First-principles data

yttrium aluminum garnet (Y3Al5O12) by B3LYP (remark: of the electrons alone, at long wavelengths) → refractive index (RI) 1.81, optical anisotropy Δn 0.000; vs experiment: refractive index 1.83 (garnet, single crystal, at 589 nm, synthetic crystal)
rocksalt sodium bromide (Fm-3m, cubic) by RPBE (remark: of the electrons alone, at long wavelengths) → refractive index (RI) 1.64, optical anisotropy Δn 0.000; vs experiment: refractive index 1.641 (at 589 nm, 298 K)
thallium monochloride (TlCl) (Pm-3m, cubic), structure relaxed with r2SCAN+rVV10 by r2SCAN+rVV10 with independent particles and HSE06's gap, at long wavelengths → refractive index (RI) 2.29, optical anisotropy Δn 0.000; vs experiment: refractive index 2.247 (cubic, at 589 nm)
strontium pyroniobate (Sr2Nb2O7) (Cmc2_1, orthorhombic) by r2SCAN0 (remark: of the electrons alone, at long wavelengths) → refractive index (RI) 1.97, optical anisotropy Δn 0.0879; vs experiment: refractive index 2.16 (at 589 nm, middle principal value)
magnesium aluminium oxide spinel by B3LYP (remark: of the electrons alone, at long wavelengths) → refractive index (RI) 1.68, optical anisotropy Δn 0.000; vs experiment: refractive index 1.72 (cubic spinel, ceramic)
CaNb2O6 (Pbcn) by hybrid DFT (HSE06) (remark: of the electrons alone, at long wavelengths) → refractive index (RI) 2.02, optical anisotropy Δn 0.106; vs experiment: refractive index 2.19 (along c, immersion in S-Se melts)
trinickel diborate kotoite, after r2SCAN+U structural relaxation by r2SCAN+U with independent particles and G0W0's gap, at long wavelengths → refractive index (RI) 1.87, optical anisotropy Δn 0.0339
BaNiF4 (Cmc21), on the r2SCAN+D3 structure by hybrid DFT (HSE06) (remark: on the structure from r²SCAN+D3, of the electrons alone, at long wavelengths) → refractive index (RI) 1.55, optical anisotropy Δn 0.0396